Computed values

Task: estimate the HSE06 multiphonon capture (equal parabolas, linear coupling) plus radiative capture result for the As point defect in the Al2Ga34N36 host.
Answer: base-10 logarithm of the hole capture coefficient -7.01 cm³/s

Q: What does our DFT code (PBEsol) give for Si: silicon with 1 B and 2 Sb added, and 2 Si removed, structure 867f23?
A: The total energy change from the initial state is 0.51 eV.

Q: What does VASP (LDA) give for germanium ejected from its lattice site in GaAs under an applied strain of −1.5%?
A: The minimum kinetic energy an atom needs to be displaced from its lattice site is 9.16 eV and the activation energy for return is 0.885 eV.

Q: What does PET-MAD give for a (210)-oriented ZnRhTh surface (#62)?
A: The MLIP molecular adsorption energy of CH4 (MLIP-relaxed structures) is -0.30 eV.

Q: What does VASP (PBEsol with hybrid band edges) give for 20% WS2-alloyed WSe2:Nb (N_Nb = 10^20.7 cm⁻³, T_growth = 1100 °C, anion share = 0.8) (remark: an upper limit)?
A: The common logarithm of the compensating charge per cubic centimetre is 12.

Task: estimate the r2SCAN result for a (110)-oriented MoHfGe surface (#62).
Answer: surface energy σ 2.31 J m-2

Task: estimate the HSE06 result for TiZnBaSe4 (#125).
Answer: computed smallest direct gap 2.97 eV

Q: What does r²SCAN+rVV10 give for LaLiTe2 (#166)?
A: The D_calc is 5.29 g/cm3, the energy above the lowest-energy combination of other phases is 30 meV per atom and the cohesive energy of the solid is 4.29 eV/atom.

Task: estimate the r2SCAN result for Co2PtCu (P-3m1) (remark: the magnetic order is undecided).
Answer: largest local moment 2.11 μ_B, magnetization 1.02 T, modulus of the electron spin polarization P(EF) 67 % and lowest energy among non-FM spin configurations, referenced to FM 1 meV per magnetic atom

Q: What does our DFT code (r²SCAN) give for 28% GaAs-alloyed GaP:Be (N_Be = 10^17 cm⁻³, T_growth = 900 °C, anion share = 0)?
A: The log10 of the hole concentration in cm⁻³ is 16.98, the acceptor ionisation energy is 0.0339 eV and the dopant chemical potential relative to saturation is -0.963 eV.

Task: estimate the HSE06 defect energies with mass action result for Nb-doped WS2 (10^20.52 cm⁻³) grown at 1100 °C with an anion share of 0.78 (remark: in holes, at the solubility limit).
Answer: common logarithm of the doping limit per cubic centimetre 20.64

Q: What does r2SCAN give for PbZn26S27 (F-43m)?
A: The formation energy is -0.94 eV/atom.

When the (100) surface of Cu (Fm-3m) is measured, the work function is 4.59 eV (single crystal, (100) face, photoelectric yield).
Q: What does r2SCAN give for the (100) surface of Cu (Fm-3m)?
A: The vacuum work function is 4.56 eV.

Task: estimate the r2SCAN result for AlMgLaS4 (#23).
Answer: net magnetization 0.00 μB/atom

Task: estimate the r2SCAN result for a (100)-oriented CuAcSi3 surface (#107).
Answer: surface energy σ 0.78 J m-2

Task: estimate the r2SCAN result for Co2ThGeSi (#107).
Answer: computed band gap 0.00 eV

Task: estimate the r2SCAN result for MgCuSi (P4/nmm).
Answer: D_calc 4.10 g/cm3, energy above the lowest-energy combination of other phases 38 meV per atom, cohesive energy of the solid 3.58 eV/atom and DOS at EF 0.28 per eV per atom

Task: estimate the r²SCAN+rVV10 result for a (013)-oriented Th2GeSi3 surface (#44).
Answer: surface energy σ 1.03 J m-2

Task: estimate the VASP (PBE, initial state) result for the H–Si(NH)–O–Si–OH dimer under +0.5% strain.
Answer: N 1s CLS -0.48 eV and Si 2p core-level shift of the right atom 0.90 eV

Task: estimate the r²SCAN+rVV10 result for Pb2TlCl2F5 (#12).
Answer: D_calc 6.41 g/cm3 and cohesive energy of the solid 3.57 eV/atom

Task: estimate the r2SCAN result for RhTiY (#129).
Answer: surface energy of the most stable facet and termination 0.94 J m-2 and work function Φ for the most stable facet and termination 2.90 eV

Task: estimate the r2SCAN result for elpasolite LuLiCs2Cl6.
Answer: average volume per atom 28.2 Å³ per atom

Q: What does r2SCAN give for AlSr3Li4P2 (#160)?
A: The formation energy is -0.64 eV/atom.

Q: What does HSE06 give for lanthanum oxyselenide (#164)?
A: The computed band gap is 3.39 eV.

Q: What does r2SCAN give for GaTi4C3 MAX phase?
A: The D_calc is 5.18 g/cm3, the energy above the lowest-energy combination of other phases is -3 meV per atom, the cohesive energy of the solid is 6.49 eV/atom and the DOS at EF is 0.22 per eV per atom.

Q: What does HSE06 give for Ti2Al3KO9 (#147)?
A: The computed band gap is 5.07 eV.

Task: estimate the RPBE result for the Ni3Ru overlayer on the Ni(111) substrate at 0 °C.
Answer: d-band centroid -1.52 eV, energy change of the most favourable swap with the second atomic layer -0.01 eV and ΔE_ads(CO) -1.73 eV

Q: What does PBE give for a (101)-oriented Th2Ge surface (#140)?
A: The vacuum work function is 3.03 eV.

Q: What does r2SCAN give for the (110) surface of AcRuSi3 (I4mm)?
A: The vacuum work function is 3.96 eV.

Task: estimate the the Hubbard-I limit (on PBEsol, with multiplets scaled to measurement) result for PrRbSe2 (#166).
Answer: f-ion oxidation state (Hubbard-I) 3 and valence-band-to-f charge-transfer energy in the Hubbard-I approximation 3.6 eV

Task: estimate the r²SCAN+rVV10 result for Ni3GeTe2 (#194).
Answer: average volume per atom 18.1 Å³ per atom

Q: What does HSE (33% exact exchange) with PBEsol spin-orbit shift give for a crystal of GaAs with beryllium doping of 10^18.3 per cm³, thermally annealed at 575 °C following 575 °C growth at anion share 0.5 under hydrogen at 10^−0.5 bar?
A: The acceptor ionisation energy is 0.0205 eV.